Computed values

Within HSE06, Zr$_{2}$CdAl (P4/mmm) (keeping the Zr$_{2}$ZnAl lattice) is found to have a density of states within about 0.2 eV of the Fermi level of 0.598 states/eV per atom and a mean Fermi velocity of 5.060 10⁵ m/s.

Within PET-OMat-S (machine-learned potential), NiAgAl$_{4}$ (P3m1) is found to have a formation energy of -0.16 eV/atom.

When Se (P21/c) is measured, the volume is 30.13 Å³/atom (diffraction). Within HSE06+D3(BJ), elemental selenium (P2$_{1}$) is found to have a volume of 26.0 Å³/atom.

Au5Cd (P-62m) was studied in HSE06, where its density of states within about 0.2 eV of the Fermi level equals 0.233 states/eV per atom.